{"formula": "Ge3Si4", "sg": "R-3m, No. 166", "case": "neutral Ge self-interstitial, 42-atom cell, Si-rich", "xc": "DFT (LDA)", "remark": "doubtful: it includes the strain energy of another functional's geometry", "defect formation enthalpy ΔH_f [eV]": 3.0}
{"formula": "diphosphorus trisulfide", "sg": "Pmn21, No. 31", "case": "2D sheet, 4 layers", "xc": "r2SCAN+D3(BJ)", "m_e* [m₀]": 1.21}
{"formula": "Po", "sg": "Pm-3m", "experiment": "volume 37.43 Å³/atom (283 K, diffraction)", "xc": "PET-MAD-S 1.6 (machine-learned potential)", "volume [Å³ per atom]": 37}
{"formula": "HfNiGa", "sg": "P-62m, No. 189", "case": "Zn substitutional on Ga, 1 in 9", "xc": "DFT-PBEsol", "density of electronic states g(E) within roughly 0.4 eV on either side of the Fermi level [states/eV per atom]": 0.450}
{"formula": "IrPt4Pd3", "sg": "C2/m, No. 12", "xc": "DFT-r2SCAN", "unit-cell edge length a [Å]": 5.514, "b-axis length [Å]": 5.514, "c lattice constant [Å]": 8.344}
{"formula": "Cu4GaFe3S8", "sg": "C2, No. 5", "xc": "MACE-MPA-0 (machine-learned potential)", "remark": "not the ground state", "E_form [eV/atom]": -0.4}
{"formula": "Hf5Mo5Ge6", "sg": "P321, No. 150", "case": "neutral vacancy on the Hf sublattice (15-fold site), 32-atom cell, from the pure elements", "xc": "optB88-vdW", "remark": "doubtful: it includes the strain energy of another functional's geometry", "defect formation enthalpy ΔH_f [eV]": 2.2}
{"formula": "tetragonal PbTiO3", "sg": "P4mm", "case": "P substituting for Pb, 1 in 8", "xc": "TM", "total magnetization of the cell [Bohr magnetons]": 0.998, "maximum spin magnetic moment on a single atom [Bohr magnetons]": 0.178}
{"formula": "GaB2As3", "sg": "Cm, No. 8", "xc": "DFT-r2SCAN", "Voigt–Reuss–Hill shear modulus [GPa]": 90.56, "Hill Young's modulus E_H [GPa]": 213.7, "Poisson's ratio (Voigt–Reuss–Hill average)": 0.180, "polycrystalline P-wave velocity [km/s]": 6.590, "transverse wave speed c_T in a polycrystalline solid [km/s]": 4.116, "Debye temperature from elastic constants [K]": 531.7}
{"formula": "Zr3Au2Al", "sg": "I41/amd, No. 141", "case": "neutral Zr-on-Al antisite defect, 48-atom cell", "xc": "DFT-PBEsol", "computed E_LUMO − E_HOMO [eV]": 0.000}
{"formula": "(101) Ti5GeSb2 surface", "sg": "I4/mcm, No. 140", "case": "11.5 Å film", "xc": "r2SCAN+D3(BJ)-ATM", "density of electronic states g(E) within roughly 0.2 eV on either side of the Fermi level [states/eV per atom]": 0.967}
{"formula": "LuPt2Si2", "sg": "P4/nmm, No. 129", "xc": "DFT-r2SCAN", "unit-cell edge length a [Å]": 4.092, "c lattice constant [Å]": 9.995}
{"formula": "(100) K2TlPO4 surface", "sg": "Imm2, No. 44", "case": "11.3 Å film", "xc": "HISS", "computed direct band gap [eV]": 5.135}
{"formula": "YHf5In8", "sg": "Cm, No. 8", "case": "middle pair", "xc": "r2SCAN+SOC", "remark": "doubtful: it includes the strain energy of another functional's geometry", "defect–defect interaction energy (negative if attractive) [eV]": -0.173}
{"formula": "Hf4GaC2Se", "sg": "P-6m2", "xc": "GAM", "density of electronic states g(E) within roughly 0.4 eV on either side of the Fermi level [states/eV per atom]": 0.242}
{"formula": "V", "sg": "Im-3m", "case": "Ni substituting for V, 1 in 32", "xc": "DFT-r2SCAN", "density of electronic states g(E) within roughly 0.4 eV on either side of the Fermi level [states/eV per atom]": 1.476}
{"formula": "hafnium trisulfide", "sg": "P21/m, No. 11", "case": "Cu substitutional on S (site 1 of 3), 1 in 24", "xc": "r2SCAN+rVV10", "remark": "doubtful: it includes the strain energy of another functional's geometry", "substitution energy E_sub [eV]": 1.2}
{"formula": "(110) BaCd surface", "sg": "Pm-3m, No. 221", "case": "5.9 Å film", "xc": "DFT-PBEsol", "density of electronic states g(E) within roughly 0.2 eV on either side of the Fermi level [states/eV per atom]": 1.255}
{"formula": "In2Al6As3Sb5", "sg": "R3m, No. 160", "case": "neutral vacancy on the Al sublattice (site 4 of 6), 48-atom cell, from the pure elements", "xc": "DFT (LDA)", "remark": "doubtful: it includes the strain energy of another functional's geometry", "defect formation enthalpy ΔH_f [eV]": 3.7}
{"formula": "YPt2Ge", "sg": "Pnma", "case": "Si substituting for Ge, 1 in 8", "xc": "r2SCAN+SOC", "remark": "doubtful: it includes the strain energy of another functional's geometry", "substitution energy E_sub [eV]": -0.6}
{"formula": "CrPd3Au", "sg": "C2/c, No. 15", "xc": "DFT-PBEsol", "remark": "not the ground state", "density of electronic states g(E) within roughly 0.2 eV on either side of the Fermi level [states/eV per atom]": 1.216, "spin polarization P close to the Fermi level [%]": 58.05, "Voigt–Reuss–Hill shear modulus [GPa]": 54.64, "Hill Young's modulus E_H [GPa]": 148.8, "maximum spin magnetic moment on a single atom [Bohr magnetons]": 3.093, "Poisson's ratio (Voigt–Reuss–Hill average)": 0.361}
{"formula": "TaIr", "sg": "Pmma, No. 51", "case": "Mo substitutional on Ir (site 2 of 2), 1 in 12", "xc": "PET-OMAD-S (machine-learned potential)", "remark": "doubtful: the cell, or its vacuum, may be too small for this result", "substitution energy E_sub [eV]": 1.6}
{"formula": "ScBiRu2O6", "sg": "R3", "case": "Al substituting for Sc, 1 in 4", "xc": "DFT-PBEsol", "remark": "doubtful: the average over energy may be far from the value at the Fermi level itself, and can even change the other way", "density of electronic states g(E) within roughly 0.4 eV on either side of the Fermi level [states/eV per atom]": 0.609}
{"formula": "TiS3", "sg": "Cmcm", "case": "sheet, 1 layer", "xc": "r2SCAN+D3(BJ)", "cleaving energy [J m-2]": 0.4}
{"formula": "CaGa2As2O7", "sg": "R32, No. 155", "xc": "HSE06+BSE", "binding energy of the lowest Q = 0 exciton [eV]": 1.086, "energy of the first bright exciton [eV]": 4.365, "n(589 nm) with excitonic effects": 1.918}
{"formula": "ThAu2In", "case": "(110)-oriented slab, about 12 Å thick", "xc": "DFT-HSE06", "density of electronic states g(E) within roughly 0.2 eV on either side of the Fermi level [states/eV per atom]": 0.434}
{"formula": "Sc8C3Se3O", "sg": "R-3m", "case": "neutral N interstitial, 30-atom cell", "xc": "DFT-r2SCAN", "density of electronic states g(E) within roughly 0.4 eV on either side of the Fermi level [states/eV per atom]": 0.279}
{"formula": "Hg4S2SeTe", "sg": "I-42m, No. 121", "case": "neutral vacancy on the S sublattice, 32-atom cell", "xc": "DFT-r2SCAN", "computed width of the largest electronic gap close to E_F [eV]": 0.503, "computed E_LUMO − E_HOMO [eV]": 0.503}
{"formula": "YSiO", "sg": "R-3m, No. 166", "case": "As substitutional on Si, 1 in 14", "xc": "HLE17", "computed width of the largest electronic gap close to E_F [eV]": 1.028, "computed E_LUMO − E_HOMO [eV]": 0.000}
{"formula": "Au4InSn5", "sg": "C2/m, No. 12", "case": "Ag substitutional on Au (next to 2 In and 4 Sn), 1 in 20", "xc": "DFT-PBEsol", "substitution energy E_sub [eV]": 0.5}
{"formula": "CoC4N2H8O4", "sg": "C2/m, No. 12", "xc": "r2SCAN+D3(BJ)", "magnetic moment per atom [μB per atom]": 0.2}
{"formula": "(10-10) magnesium sulfide surface", "sg": "P63mc, No. 186", "case": "3.5 Å film", "xc": "DFT-r2SCAN", "surface energy γ [J m-2]": 0.8}